Mg3Pt2Al (Fd-3m): theory against experiment

Volume. In the lab it is 17.12 Å³/atom (diffraction). Calculations give 17.16 Å³/atom with r2SCAN.

Lattice constant a. In the lab it is 11.802 Å (ordered NiTi2 type). Calculations give 11.78 Å with PBEsol.